Simulation summary

Task: estimate the DFT (r2SCAN) result for monoclinic PtNi<sub>3</sub>Ge<sub>2</sub>Si<sub>2</sub> (Pm, #6).
Answer: cell volume per atom 13.4 Å^3/atom

Task: estimate the rigid-ion Morse (force field) result for rhombohedral Mg<sub>2</sub>GeSiO<sub>6</sub> (R3, #146) (R3 order with 25% unlike pairs).
Answer: cell volume per atom 9.6 Å^3/atom

Task: estimate the DFT (LDA) result for monoclinic ordered Mg<sub>0.25</sub>Zn<sub>0.75</sub>O (Cc, #9) (-2% biaxial strain in the (001) plane).
Answer: cell volume per atom 11.2 Å^3/atom

In experiments on NaNbO3 (R-3), the volume is 12.83 Å³/atom (diffraction).
Q: What does MACE-MPA-0 (machine-learned potential) give for ilmenite sodium niobium oxide?
A: The cell volume per atom is 13.5 Å^3/atom.